First-principles data

sodium cuprate(III) [C2/m] | r²SCAN+U+rVV10 | rigidity modulus 51 GPa | Young's modulus E 127 GPa
Sr4Ca2Hf3O10S2 [P21/c] | DD-r²SCANH with spin-orbit coupling | Eg^dir − Eg (DD-r2SCANH) 0.00 eV
RbNb4O10 [C2/m] | r2SCAN | crystal elongation from the Wulff construction 1.01 | degree of flatness of the equilibrium particle shape 1.61 | relative area of the most exposed facet family in the Wulff construction 39 % | weighted surface energy of the Wulff shape 0.40 J m-2 | formation energy ΔEf for a 5 nm crystallite -2.708 eV per atom | sphericity of the Wulff shape 0.83
aluminium orthovanadate [I-43d] | r2SCAN | enthalpy of formation -2.82 eV per atom
tungsten sulfide selenide [Pm] | vdW-DF3-opt2 | density 8.49 g/cm^3 | formation energy ΔEcp relative to the most competing phases 4 meV per atom
TlDyS2 [R-3m] | HSE06 (remark: 4f levels left out) | computed Eg (direct) 3.21 eV | computed fundamental gap including spin–orbit effects 1.93 eV
PdRhSe2S2 [Pca21] | r2SCAN | volume 18.9 Å³ per atom
RaPb2TeSe2 [P-3m1] | r²SCAN+rVV10 | enthalpy of formation -1.11 eV per atom
ordered BeSe0.5S0.5 [Pna21] | HSE06 | computed Eg (direct) 4.52 eV | density 3.43 g/cm^3 | formation energy ΔEcp relative to the most competing phases 16 meV per atom
Li2HgCl4 [Fd-3m] | HSE06 | computed band-gap energy 3.77 eV
CaIr2GaAl [P4/nmm] | r²SCAN+rVV10 | volume 17.7 Å³ per atom
LiAuO2 (0 0 1) surface [P42/mmc] | r2SCAN (remark: may be polar) | E_surf 2.21 J m-2
NbCuSi [P4/nmm] | r²SCAN, Reuss's bound at 300 K | r2SCAN-calculated K_Reuss at 300 K 187.5 GPa
orthorhombic bismuth chromite | HSE06 | max. atomic moment 2.43 μB | saturation magnetisation μ_0M_s 0.00 T | energetic preference for ferromagnetism over the lowest-lying alternative ordering -33 meV per magnetic atom [observed: BiCrO3 (C2/c): saturation moment per atom 0.01 μB (in a saturating field, approximate weak net moment of antiferromagnet, below 120 K); BiCrO3 (C2/c): ordered moment 2.55 μB (for Cr, by neutron diffraction)]
Y2Mg3Pb3 [P63/mcm] | r2SCAN | density 6.47 g/cm^3 | cohesive energy per atom 3.13 eV per atom | N(EF) 0.15 per eV per atom
BaMn15S16 [R-3m] | HSE06 | max. atomic moment 4.47 μB | saturation magnetisation μ_0M_s 0.10 T | energetic preference for ferromagnetism over the lowest-lying alternative ordering -58 meV per magnetic atom
NaMnAs [P4/nmm] | r2SCAN | enthalpy of formation -0.68 eV per atom
Tb2FeSi2 [C2/m] | r2SCAN | density 7.30 g/cm^3 | N(EF) 0.45 per eV per atom
Ni7PtGa16S32 [Cm] | r²SCAN+rVV10 | bulk modulus K 45 GPa
SrCN2 [P63/mmc] | r2SCAN | magnetic moment per atom 0.00 μB per atom
Th5Ni2Sb4Te4 [I-4] | r²SCAN+rVV10 | magnetic moment per atom 0.00 μB per atom
K2CuAl13Te20 [P1] | r²SCAN+rVV10 | computed band-gap energy 1.50 eV
Li2Ag8Be5Ge4SiS20 [I-4] | HSE06 | computed fundamental gap including spin–orbit effects 3.05 eV | density 4.02 g/cm^3 | formation energy ΔEcp relative to the most competing phases 0 meV per atom
ZnRe2N4 [Pnnm] | r2SCAN | magnetic moment per atom 0.00 μB per atom
U2ZrN3 [P-3m1] | r2SCAN | magnetic moment per atom 0.00 μB per atom
HfZrTiSi4SbSe [Cmcm] | r2SCAN | enthalpy of formation -0.71 eV per atom
SiC [R-3m], (01-12) surface | r2SCAN | WF 4.89 eV [observed: SiC (phase not stated): work function 3.5 eV (apparent (Richardson) work function, thermionic emission)]
SrZr3C2N2 (01-18) surface [R-3m] | r2SCAN (remark: on (01−18), nearest to N and Sr) | EFS(NH3 dissociation, adjacent fragments, r²SCAN) -1.47 eV
Ba2FeO4 [I4/mmm] | r2SCAN (remark: the magnetic order is undecided) | max. atomic moment 3.15 μB | saturation magnetisation μ_0M_s 0.43 T | modulus of the electron spin polarization P(EF) 33 % | energetic preference for ferromagnetism over the lowest-lying alternative ordering 1 meV per magnetic atom
ordered TaCoGe0.5Si0.5 (0 0 1) surface [P21/m], without spin polarization | r2SCAN | E_surf 2.47 J m-2
K2P3 [Fmmm] | r²SCAN+rVV10 | volume 27.9 Å³ per atom
Ac3ThO6 [Ia-3] | r2SCAN | density 8.39 g/cm^3 | formation energy ΔEcp relative to the most competing phases 41 meV per atom | cohesive energy per atom 6.96 eV per atom